Computed values

We ran AM05 on LaScO3 (P3m1) (at 16 GPa) and found that its theoretical Eg^dir is 4.014 eV. Experimentally, LaScO3 (Pnma) at ambient pressure has a band gap of 6.0 eV (onset of optical conductivity).
We ran HSEsol on NaCl-type BaTe and found that its theoretical Eg^dir is 2.691 eV.
When Sr2MoWO8 (#82) is calculated with HSE06@PBE, the theoretical Eg^dir is 5.741 eV.
When vacancy-ordered double perovskite Cs2SnCl6 (Fm-3m) is calculated with WC, the theoretical Eg^dir is 2.608 eV. Measurements on it find a band gap of 3.9 eV (vacancy-ordered double perovskite).
When PbZrO2Se (#123) is calculated with HSE03, the theoretical Eg^dir is 1.438 eV.
When BaPbSn2O6 (#123) is calculated with DFT (PBE), the theoretical Eg^dir is 1.979 eV.
We ran vdW-DF2 on GeSiO4 (#65) and found that its theoretical Eg^dir is 1.582 eV.
We ran HSE06 hybrid DFT on a two-dimensional crystal of Sn3Ge5S4Se4 and found that its theoretical Eg^dir is 1.276 eV.